When BaO8SrW2 [No. 82] is calculated with TPSS, the E_form is -2.60 eV per atom.
When KPSn [No. 186] is calculated with LDA, the elastic tensor component C13 is 17.91 GPa, the elastic tensor component C33 is 51.90 GPa, the elastic tensor component C44 is 20.17 GPa, the VRH Poisson's ratio is 0.231, the polycrystalline longitudinal sound velocity is 4.144 km/s and the polycrystalline transverse sound velocity is 2.450 km/s.
We ran SevenNet-l3i5 (machine-learned potential) on Cu2LuO4 [No. 88] (+1% uniaxial strain along [001]) and found that its average volume per atom is 10.7 Å³/atom.
When Al4AsN2Sb [No. 156] (at 20 GPa) is calculated with PBEsol+D3(BJ), the DOS near E_F (about ±0.2 eV) is 0.239 states/eV per atom.
When Mg2PbSn2Te5 [No. 107] is calculated with LDA, the average volume per atom is 29.4 Å³/atom.
When La4SbSnTe2 [No. 10] is calculated with LDA (remark: doubtful: it includes the strain energy of another functional's geometry), the E_form is -1.35 eV per atom.
When F4MnTl2 [No. 139] (on the lattice of Cs2MnF4) is calculated with rSCAN, the net magnetization is 0.71 Bohr magnetons per atom.
When TiPdNiAl [P-6m2] is calculated with vdW-DF2, the DOS near E_F (about ±0.2 eV) is 0.796 states/eV per atom.
When Ti2TaMo [P4/mmm] is calculated with EAM (force field), the minimum optical phonon frequency ω_min at the Γ point (imaginary modes negative) is 127.7 1/cm.
When AlC6Zr5 [No. 12] is calculated with PBEsol, the average volume per atom is 12.4 Å³/atom.
We ran PBEsol on Mn7Pd9 [No. 139] (at 3 GPa) (remark: not the ground state) and found that its net magnetization is 1.92 Bohr magnetons per atom.
When Ni2PdRhSn2 [No. 99] is calculated with BEEF-vdW, the DOS near E_F (about ±0.2 eV) is 0.488 states/eV per atom.
When Mg6Ni8ZnCd [Cmmm] is calculated with MACE-MPA-0 (machine-learned potential) (remark: doubtful: it relaxed to a cell whose proportions differ from the given one's by over 8%), the Hill shear modulus is 32.51 GPa, the polycrystalline Young's modulus (Hill) is 87.23 GPa, the VRH Poisson's ratio is 0.342, the polycrystalline longitudinal sound velocity is 4.799 km/s, the polycrystalline transverse sound velocity is 2.354 km/s and the Debye temperature from elastic wave velocities is 326.3 K.
We ran TM on Y3SnC [Pm-3m] and found that its average volume per atom is 22.9 Å³/atom.
We ran HSE06 on CsHgTlCl6 [P312] (+1% uniaxial strain along [11-20]) and found that its calculated VBM–CBM gap is 3.37 eV.
When CaRuCuSi2 [I-4m2] (-1.5% biaxial strain in the (001) plane, other dimensions held) is calculated with r²SCAN, the DOS near E_F (about ±0.2 eV) is 0.514 states/eV per atom and the mean biaxial stress (tension positive) is -3.987 GPa.
We ran GLLB-SC on CSe2 [No. 205] (at 0.5 GPa) and found that its harmonic mean of the directional hole effective masses is 1.123 m_e.
We ran PBEsol on GaInO3 [Cmcm] and found that its average volume per atom is 10.3 Å³/atom. Measurements on GaInO3 (P63/mmc) find a volume of 11.42 Å³/atom (diffraction).
We ran HSE06 on Al4Co2Ni [No. 166] and found that its E_form is -0.42 eV per atom.
When FePdSb [P4/nmm] (spins up-up-down-down) is calculated with HSE06, the net magnetization is 0.00 Bohr magnetons per atom.
When In4Pd6SnPb [C2/m] is calculated with PET-OMat-S (machine-learned potential), the average volume per atom is 18.9 Å³/atom.
We ran DD-RSH-CAM on Al2Se4Te [No. 12] (on the lattice of Ga2TeSe4) and found that its calculated VBM–CBM gap is 2.33 eV.
We ran PBEsol on Al2Ga2Lu [No. 139] and found that its DOS near E_F (about ±0.2 eV) is 0.375 states/eV per atom, its elastic tensor component C11 is 91.85 GPa, its elastic tensor component C12 is 94.37 GPa, its elastic tensor component C13 is 60.78 GPa, its elastic tensor component C33 is 123.2 GPa and its elastic tensor component C44 is 0.79 GPa.
We ran HSE06 on IKNi2O6 [No. 146] (remark: not the ground state) and found that its largest local spin magnetic moment μ_spin is 1.776 μ_B.
When Co3Ni4RuSi4 [No. 2] is calculated with PBEsol, the E_form is -0.55 eV per atom.
We ran HSE06 on CdMg4S6Zn [No. 10] (at 2 GPa) and found that its effective mass of electrons is 0.31 m_e.
We ran PBEsol on Mg2Y3 [No. 123] (at 1.5 GPa) and found that its DOS near E_F (about ±0.2 eV) is 1.260 states/eV per atom.
We ran r2SCAN+D3(BJ) on CuS2 [R-3m] and found that its average volume per atom is 16.0 Å³/atom. When CuS2 (P21) is measured, the volume is 15.46 Å³/atom (293 K, diffraction).
When Fr4P2Zn [No. 166] is calculated with r²SCAN, the elastic tensor component C13 is 6.79 GPa, the elastic tensor component C33 is 30.59 GPa, the elastic tensor component C44 is 4.62 GPa, the VRH Poisson's ratio is 0.305, the polycrystalline longitudinal sound velocity is 2.057 km/s and the polycrystalline transverse sound velocity is 1.089 km/s.
When SnTaVS6 [P-31m] is calculated with PBEsol+DMFT (remark: not the ground state), the largest local d moment surviving at long times in the paramagnet is 0.847 μ_B, the largest unscreened (instantaneous) d-shell local moment is 1.905 μ_B and the m*/m_band is 1.653.
We ran HSE06 on CsPo [No. 55] (+3% biaxial strain in the (001) plane, other dimensions held) and found that its calculated VBM–CBM gap is 1.27 eV.
We ran TM on Ca3Pd8Pt [No. 166] and found that its E_form is -0.49 eV per atom.